DFT results

| Compound | Space group | Case | Theory | Remark | Bulk modulus [GPa] | measured |
|---|---|---|---|---|---|---|
| GaIn$_2$P$_3$ | I$\bar{4}$m2, tetragonal | - | DFT-PBE | - | 64 | - |
| YInO$_3$ (yttrium indate) | R32, rhombohedral | - | MACE-MPA-0+D3(BJ) (machine-learned potential) | - | 150 | - |
| TaTiC$_2$ | P4/mmm, tetragonal | - | DFT-PBEsol | - | 309 | - |
| Mg2PI | P3m1 | - | PET-OMAD-S (machine-learned potential) | - | 25 | - |
| NiTi2 | Fm-3m | - | DFT-PBEsol | - | 132 | - |
| Cs2SnGeI6 | P4/m | - | PET-OMAD-S (machine-learned potential) | - | 18 | - |
| Bi$_2$ScLaO$_6$ | R3, rhombohedral | - | SevenNet-0+D3(BJ) (machine-learned potential) | doubtful: the cell is unstable against strain in DFT | 85 | - |
| BiNaSeTe | R3m, rhombohedral | - | PET-MAD-S 1.6 (machine-learned potential) | - | 32 | - |
| GeSi9 | Imm2 | - | Tersoff (force field) | - | 95 | - |
| Na$_6$SbPTe$_8$ | Amm2, orthorhombic | - | PET-OMat-S (machine-learned potential) | - | 17 | - |
| SbVC2 | P63mc | - | PET-MAD-S 1.6 (machine-learned potential) | - | 152 | - |
| AuMn$_2$ | Cmcm, orthorhombic | - | PET-OMat-S (machine-learned potential) | doubtful: it relaxed to a cell whose proportions differ from the given one's by over 8% | 59 | - |
| NaTiNCl | R3m | - | PET-OMat-S (machine-learned potential) | - | 68 | - |
| AlN (aluminium nitride) | - | - | SevenNet-0+D3(BJ) (machine-learned potential) | - | 199 | bulk modulus 211 GPa (wurtzite) |
| FeAgBaAs$_2$ | F222, orthorhombic | - | PET-OMat-S (machine-learned potential) | - | 44 | - |
| MoTa$_2$C$_3$ | C2/m, monoclinic | - | PET-OMat-S (machine-learned potential) | - | 316 | - |
| half-Heusler HfPtGe | F-43m | - | DFT-PBE | - | 151 | - |
| Pb2SbF | P4/mmm | - | RPBE | - | 41 | - |
| SiC$_3$ | P$\bar{4}$m2, tetragonal | - | PET-OMat-S (machine-learned potential) | - | 264 | - |
| Pt$_2$In | Fd$\bar{3}$m, cubic | - | PET-OMAD-S (machine-learned potential) | - | 165 | - |
| Al$_2$Ni$_3$Ti$_3$ | Pm, monoclinic | - | MEAM (force field) | - | 143 | - |
| AlV$_3$C$_2$ | P6$_3$/mmc, hexagonal | - | PET-OMat-S (machine-learned potential) | - | 187 | - |
| RbClF$_2$ | R$\bar{3}$m, rhombohedral | - | DFT-PBEsol | - | 22 | - |
| Mo$_2$WNbS$_8$ | P3m1, trigonal | - | GFN1-xTB (tight binding) | - | 56 | - |
| ordered In$_{0.5}$Al$_{0.5}$Sb | R3m, rhombohedral | - | DFT-PBEsol | - | 48 | - |
| 2H-SiC | P63mc | started as wurtzite | PET-OMAD-S (machine-learned potential) | - | 213 | SiC (β (cubic), F-43m): bulk modulus 224 GPa |
| Sc$_2$YN$_3$ | Immm, orthorhombic | - | DFT-PBE | - | 181 | - |
| Cd$_7$Ge | P4/mmm, tetragonal | - | DFT-PBEsol | - | 62 | - |
| delafossite copper aluminum dioxide | R$\bar{3}$m, rhombohedral | - | DFT-PBE | - | 168 | bulk modulus 200 GPa (high-pressure X-ray diffraction) |
| Cs$_3$BrI$_2$ | C2/m, monoclinic | - | PBE+D3(BJ) | - | 13 | - |
| YNbO$_4$ (yttrium orthoniobate) | Cmmm, orthorhombic | - | MACE-MPA-0 (machine-learned potential) | - | 161 | - |
| Be$_3$HgS$_2$Te$_2$ | P3m1, trigonal | - | PET-OMat-S (machine-learned potential) | - | 59 | - |